r2SCAN predicts that Ti3AlC2 (P63/mmc) (+3% uniaxial strain along [0001], other dimensions held) has a density of states within about 0.4 eV of the Fermi energy of 0.309 states/eV per atom.
PBEsol gives YFe3 (R-3m) (+1.5% [0001] uniaxial strain, lateral dimensions fixed) a density of states within about 0.4 eV of the Fermi energy of 1.041 states/eV per atom, a spin polarization P close to the Fermi level of -11.40 %, a maximum site-projected spin moment of 2.021 Bohr magnetons, an energy relative to the unstrained structure of 2.519 meV atom⁻¹ and a uniaxial tensile stress (negative in compression) of 3.431 GPa. Measurements on unstrained YFe3 (R-3m) find an ordered moment of 1.77 μB (polycrystal, for Fe, 2 K, mean over Fe sites).